Simulation summary

- trigonal In2Ga2SSe3 (P3m1), +1.5% uniaxial strain along [1-100]: PBE+D3(BJ) mean transverse strain -0.391 %
- hexagonal Zr3Al3C5 (P6_3/mmc): DFT-PBEsol density 5.211 g/cm³, mean distance to the nearest neighbour 2.137 Å, lattice constant a 3.334 Å, lattice constant c 27.46 Å, mean distance from the Zr site to its 6 nearest neighbours 2.374 Å; vs experimental value: density = 5.02 g/cm³ (ceramic), a = 3.347, c = 27.642 Å (powder, X-ray diffraction)